At the GGA-PBE level, Mo2Co [Fm-3m] shows a DOS within ~0.2 eV of E$_{F}$ of 1.254 states/eV per atom and a mean Fermi speed of 3.405 10⁵ m/s.
At the DFT-LDA level, MnP-type nickel monosilicide (biaxially strained by +0.8% in the (001) plane) (remark: doubtful: the k-mesh, or the interpolation on it, may be too coarse) shows a DOS within ~0.2 eV of E$_{F}$ of 0.250 states/eV per atom.
At the revPBE level, NaYBi6 [P4/mmm] (-2% biaxial strain in the (001) plane) (remark: doubtful: it relaxed to a cell whose proportions differ from the given one's by over 8%) shows a DOS within ~0.2 eV of E$_{F}$ of 0.507 states/eV per atom, a strain energy of 1.496 meV per atom and an average in-plane stress (σ$_{xx}$ + σ$_{yy}$)/2 (tensile > 0) of -0.085 GPa.
At the GGA-PBE level, elemental gallium-I (biaxially strained by -0.5% in the (100) plane) shows a DOS within ~0.2 eV of E$_{F}$ of 0.230 states/eV per atom and a mean Fermi speed of 7.600 10⁵ m/s.
According to GGA-PBEsol, PtCu intermetallic [I4$_{1}$/amd] (same cell size and shape as NiCu) has a DOS within ~0.2 eV of E$_{F}$ of 0.663 states/eV per atom and a mean Fermi speed of 3.417 10⁵ m/s.
At the GGA-PBE level, BaSrMo2O6 [Fm-3m] shows a DOS within ~0.2 eV of E$_{F}$ of 0.350 states/eV per atom.
According to DFT-LDA, the lanthanum ruthenium silicide LaRu$_{3}$Si$_{2}$ [P6/mmm] has a DOS within ~0.2 eV of E$_{F}$ of 0.972 states/eV per atom.
According to GGA-PBE, Ba1 Mg1 O6 Re1 Sr1 [F-43m] (+1.5% [001] uniaxial strain, lateral dimensions fixed) has a DOS within ~0.2 eV of E$_{F}$ of 0.394 states/eV per atom, a spin polarisation near the Fermi level of 80.03 %, a highest spin magnetic moment among all atomic sites of 0.733 Bohr magnetons, a strain energy of 1.572 meV per atom and a uniaxial stress (+ tensile, − compressive) of 2.859 GPa.
According to rev-vdW-DF2, WC [R3m] (-1.2% biaxial strain in the (0001) plane) has a DOS within ~0.2 eV of E$_{F}$ of 0.398 states/eV per atom, a mean Fermi speed of 4.519 10⁵ m/s, a strain energy of 6.610 meV per atom and an average in-plane stress (σ$_{xx}$ + σ$_{yy}$)/2 (tensile > 0) of -8.681 GPa.
According to r2SCAN+D3(BJ)-ATM, the titanium iridium silicide Ti$_{3}$IrSi$_{4}$ [Pm] (uniaxial [100] strain of -0.75%) has a DOS within ~0.2 eV of E$_{F}$ of 0.505 states/eV per atom, a strain energy of 0.637 meV per atom and a uniaxial stress (+ tensile, − compressive) of -1.803 GPa.
At the revTPSS level, Hf2ZrRuN4 [Pmmm] shows a DOS within ~0.2 eV of E$_{F}$ of 0.338 states/eV per atom.
According to WC, GST-124 (GeSb$_{2}$Te$_{4}$) [R-3m] (biaxially strained by -0.5% in the (0001) plane) (remark: doubtful) has a DOS within ~0.2 eV of E$_{F}$ of 0.330 states/eV per atom.
At the WC level, the tantalum tungsten nitride Ta$_{3}$W$_{3}$N$_{4}$ [P4mm] (uniaxial [001] strain of +2.25%) shows a DOS within ~0.2 eV of E$_{F}$ of 0.265 states/eV per atom.
At the PBE+D3(BJ) level, beta-indium sesquiselenide (same cell size and shape as Sb$_{2}$Se$_{3}$) (remark: doubtful) shows a DOS within ~0.2 eV of E$_{F}$ of 0.082 states/eV per atom.
At the GGA-PBE level, the titanium niobium nitride TiNbN$_{2}$ [P4/mmm] (uniaxial [110] strain of +0.5%) shows a DOS within ~0.2 eV of E$_{F}$ of 0.455 states/eV per atom, a mean Fermi speed of 8.035 10⁵ m/s, a strain energy of 0.398 meV per atom and a uniaxial stress (+ tensile, − compressive) of 2.978 GPa.
At the GGA-PBEsol level, B27 titanium monosilicide (biaxially strained by +2% in the (100) plane) shows a DOS within ~0.2 eV of E$_{F}$ of 0.313 states/eV per atom, a strain energy of 9.999 meV per atom and an average in-plane stress (σ$_{xx}$ + σ$_{yy}$)/2 (tensile > 0) of 5.600 GPa.
According to GGA-PBE, the molybdenum hydride MoH [P4$_{2}$/mmc] has a DOS within ~0.2 eV of E$_{F}$ of 0.539 states/eV per atom and a mean Fermi speed of 5.053 10⁵ m/s.
According to LDA (VWN), RhPt$_{2}$Ni intermetallic [P3m1] (same cell size and shape as RhCo$_{2}$Ni) has a DOS within ~0.2 eV of E$_{F}$ of 1.812 states/eV per atom, a mean Fermi speed of 2.595 10⁵ m/s and a highest spin magnetic moment among all atomic sites of 0.000 Bohr magnetons.
At the PW91 level, Ru3Ir2Co [P-3m1] (-1.5% uniaxial strain along [0001]) shows a DOS within ~0.2 eV of E$_{F}$ of 1.062 states/eV per atom, a spin polarisation near the Fermi level of -8.40 % and a highest spin magnetic moment among all atomic sites of 1.265 Bohr magnetons.
Experimentally, La2CoTiO6 (P21/c) has an ordered moment of 2.88 μB (for Co, 1.5 K, neutron powder diffraction). According to r2SCAN meta-GGA, the lanthanum cobalt titanium oxide La$_{2}$CoTiO$_{6}$ [Fm-3m] (remark: not the ground state) has a DOS within ~0.2 eV of E$_{F}$ of 0.472 states/eV per atom, a spin polarisation near the Fermi level of -100 % and a highest spin magnetic moment among all atomic sites of 2.570 Bohr magnetons.
At the GGA-PBEsol level, lanthanum hexaboride (LaB$_{6}$) [Pm-3m] (+1.5% [001] uniaxial strain, lateral dimensions fixed) shows a DOS within ~0.2 eV of E$_{F}$ of 0.129 states/eV per atom, a strain energy of 3.347 meV per atom and a uniaxial stress (+ tensile, − compressive) of 7.004 GPa.
According to GGA-PBEsol, the tantalum niobium carbide Ta$_{3}$NbC$_{4}$ [I4/mmm] has a DOS within ~0.2 eV of E$_{F}$ of 0.317 states/eV per atom.
According to GGA-PBE, TiMo [R-3m] (at 6 GPa) has a DOS within ~0.2 eV of E$_{F}$ of 1.218 states/eV per atom and a mean Fermi speed of 4.236 10⁵ m/s.
According to GGA-PBE, the strontium lanthanum iron oxide SrLaFe$_{2}$O$_{6}$ [R32] has a DOS within ~0.2 eV of E$_{F}$ of 0.327 states/eV per atom, a spin polarisation near the Fermi level of -47.20 % and a highest spin magnetic moment among all atomic sites of 2.765 Bohr magnetons.
Experimentally, Cu (Fm-3m) has a shear modulus of 45 GPa (fcc), a Young's modulus of 124 GPa (fcc), a C11 of 169 GPa (cubic, 298 K) and a C12 of 121 GPa (fcc, single crystal). At the AM05 level, copper (Cu) shows a DOS within ~0.2 eV of E$_{F}$ of 0.295 states/eV per atom, a mean Fermi speed of 10.99 10⁵ m/s, a G$_{Hill}$ of 60.38 GPa, a Hill-averaged Young's modulus of 161.3 GPa, a C11 of 204.3 GPa and a C12 of 143.7 GPa.
At the GGA-PBE level, SrCaCu2Sb2 [P-3m1] (+2% uniaxial strain along [0001], other dimensions held) (remark: doubtful) shows a DOS within ~0.2 eV of E$_{F}$ of 0.084 states/eV per atom.
According to PBE+D3(BJ), Nb2SeTe3 [P3m1] has a DOS within ~0.2 eV of E$_{F}$ of 1.041 states/eV per atom.
According to GGA-PBEsol, the zirconium tungsten antimonide Zr$_{3}$W$_{3}$Sb$_{2}$ [R32] has a DOS within ~0.2 eV of E$_{F}$ of 0.470 states/eV per atom.
According to RPBE, the zirconium tantalum molybdenum carbide Zr$_{2}$TaMoC$_{4}$ [C2/m] (biaxially strained by -1.5% in the (100) plane) has a DOS within ~0.2 eV of E$_{F}$ of 0.328 states/eV per atom.
According to WC, Ti2AlN3 [P-3m1] has a DOS within ~0.2 eV of E$_{F}$ of 0.262 states/eV per atom.
At the GGA-PBE level, Ru2RhNi [P3m1] shows a DOS within ~0.2 eV of E$_{F}$ of 1.270 states/eV per atom, a direction-averaged Drude plasma frequency of 6.256 eV, an ab-plane unscreened plasma frequency of 6.488 eV, a bare c-axis plasma frequency ω$_{p}$,c of 5.762 eV, a directionally averaged resistivity–mean free path product of 5.628 10⁻¹⁶ Ω m² and a basal-plane resistivity scaling figure of merit (ρ$_{0λ}$) of 5.418 10⁻¹⁶ Ω m².
At the DFT-LDA level, C1 Hf4 P3 [Pmmm] shows a DOS within ~0.2 eV of E$_{F}$ of 0.371 states/eV per atom.